First-principles data

- trimanganese tetraoxide in Cmcm: r2SCAN+U density 5.40 g/cm³, energy above competing phases 83 meV/atom, states at Fermi level 0.05 per eV per atom; vs experimental value: Mn3O4 (I41/amd): density 4.86 g/cm³ (298 K)
- Ta$_{2}$VCo in Fm$\bar{3}$m: r2SCAN volume 14.9 Å³ per atom
- yttrium sesquiselenide in R$\bar{3}$m: PBE magnetic moment 0.00 μB per atom
- CrWO$_{3}$F$_{3}$ in P1: r2SCAN+U volume 13.0 Å³ per atom
- yttrium antimonide in P6$_{3}$/mmc: r2SCAN+rVV10 volume 30.4 Å³ per atom; vs experimental value: YSb (Fm-3m): volume 29.28 Å³/atom (diffraction)
- CsRhMo$_{2}$Te$_{6}$ in P$\bar{1}$: a learned potential, which relaxed it where DFT didn't volume, as a learned potential alone relaxes it 32.58 Å³ per atom, formation energy, as a learned potential alone relaxes it -0.484 eV per atom, energy above rivals, as a learned potential alone relaxes it 37 meV per atom
- Bi3Ga2Te3Cl9 in P3m1: r2SCAN+D4 formation energy -0.89 eV per atom
- HfTaInC in R3m: r2SCAN bulk modulus 162 GPa
- NaTi$_{2}$O$_{4}$ in I$\bar{4}$m2: r2SCAN (remark: the magnetic order is undecided) largest atomic moment 0.47 μB, magnetisation 0.15 T, size of the spin polarisation at Fermi level 92 %, lead of parallel spins over the best other order 2 meV per magnetic atom
- LiScSi in P$\bar{6}$2m: r2SCAN density 2.59 g/cm³, cohesive energy 4.03 eV/atom, states at Fermi level 0.098 per eV per atom
- Ti$_{5}$FeTe$_{2}$ in I4/mcm: PBE largest atomic moment 0.43 μB, magnetisation 0.00 T, size of the spin polarisation at Fermi level 0.0 %, lead of parallel spins over the best other order -3 meV per magnetic atom
- MgNi$_{3}$H$_{4}$ in Pm$\bar{3}$m: r2SCAN volume 6.8 Å³ per atom
- Na$_{4}$PbS$_{4}$ in P$\bar{4}$2$_{1}$c: r2SCAN magnetic moment 0.00 μB per atom
- Li$_{7}$Lu$_{3}$Cu$_{2}$As$_{6}$ in P31m, gap: HSE06, wavelength: 1064, thickness: 500: an independent-particle absorption spectrum (r2SCAN, shifted to HSE06's gap) calculated height of the onset of absorption above the band gap 1.19 eV, spread of the onset of absorption between polarisations 0.02 eV, absorption coefficient at 1064 nm 0.00 per μm, limiting solar efficiency of a film 500 nm thick 4.7 %
- LiBe$_{2}$(BO$_{3}$)F$_{2}$ in C2: r2SCAN+rVV10 formation energy -3.01 eV per atom
- MnGaSiN3 in Cc: r2SCAN (remark: the magnetic order is undecided) magnetic moment 0.00 μB per atom
- europium carbodiimide in I4/mcm: r2SCAN+rVV10 density 6.06 g/cm³, cohesive energy 5.90 eV/atom, states at Fermi level 0.20 per eV per atom
- ZrIrSi in Pnma, compare: elements: RPBE volume in RPBE 16.45 Å³ per atom, formation energy in RPBE -1.105 eV per atom
- La$_{4}$Rh$_{3}$As$_{2}$Te$_{2}$ in Imm2: PBE density 7.64 g/cm³, energy above competing phases -30 meV/atom, cohesive energy 5.34 eV/atom, states at Fermi level 0.34 per eV per atom
- CsSbS$_{2}$ in C2/c: PBE volume 38.6 Å³ per atom; vs experimental value: CsSbS2 (P21/c): volume 32.64 Å³/atom (diffraction)
- CsLaTe$_{2}$I in P$\bar{3}$m1: r2SCAN+rVV10 calculated least direct gap 1.34 eV
- potassium fluorotitanate in Fm$\bar{3}$m: r2SCAN volume 15.6 Å³ per atom; vs experimental value: K2TiF6 (P-3m1): volume 14.63 Å³/atom (diffraction)
- Rh2P in Fm-3m: r2SCAN volume 13.9 Å³ per atom; vs experimental value: volume 13.90 Å³/atom (diffraction)
- Ta$_{2}$Co$_{2}$NiSi in Cmcm: r2SCAN calculated band gap 0.00 eV